stannic sulfide (SnS2) (space group R-3m), at 4 GPa by TASK -> direction-averaged hole mass mh (harmonic mean) 0.576 m₀
Sc2InGa2N5 (space group R3m) by revTPSS -> direction-averaged hole mass mh (harmonic mean) 0.480 m₀
Ga2Al4P3As3 (space group Pm) by r2SCAN -> direction-averaged hole mass mh (harmonic mean) 0.265 m₀
Hf2ZrSiO8 (space group P-42m), at the lattice parameters of Hf2ZrTiO8 by LDA (remark: doubtful) -> direction-averaged hole mass mh (harmonic mean) 2.815 m₀
C6H10ClNO2 (space group P-1) by r2SCAN+D3(BJ) (remark: doubtful) -> direction-averaged hole mass mh (harmonic mean) 4.268 m₀
LaF3 (space group Pmmn) by HSE06 (remark: doubtful) -> direction-averaged hole mass mh (harmonic mean) 2.024 m₀
C4H10 (space group P21/c), at 2 GPa by GLLB-SC (remark: doubtful) -> direction-averaged hole mass mh (harmonic mean) 4.814 m₀
C14H18Ag2Cl4N2 (space group C2/m) by r2SCAN+D3(BJ) (remark: doubtful) -> direction-averaged hole mass mh (harmonic mean) 2.892 m₀
Al4ZrGeS10 (space group Amm2), +1% equibiaxial strain in (100), other strain components zero by TASK -> direction-averaged hole mass mh (harmonic mean) 0.570 m₀
Li2BaNb2O7 (space group I4/mmm) by TASK -> direction-averaged hole mass mh (harmonic mean) 1.611 m₀
WS2 (space group P-6m2), +0.75% biaxial strain in the (0001) plane by GFN1-xTB (tight binding) (remark: doubtful: it relaxed to a cell whose proportions differ from the given one's by over 8%) -> direction-averaged hole mass mh (harmonic mean) 0.673 m₀, ΔE vs. the undeformed cell 1.417 meV/atom, half-trace of the in-plane stress tensor (compression negative) 1.697 GPa; vs measured: WS2 (single-layer 2H, P63/mmc): hole mass = 0.45 m_e (monolayer, doped, 85 K, ARPES)
CsRbTeSe (space group P3m1) by PBEsol+D3(BJ) -> direction-averaged hole mass mh (harmonic mean) 1.854 m₀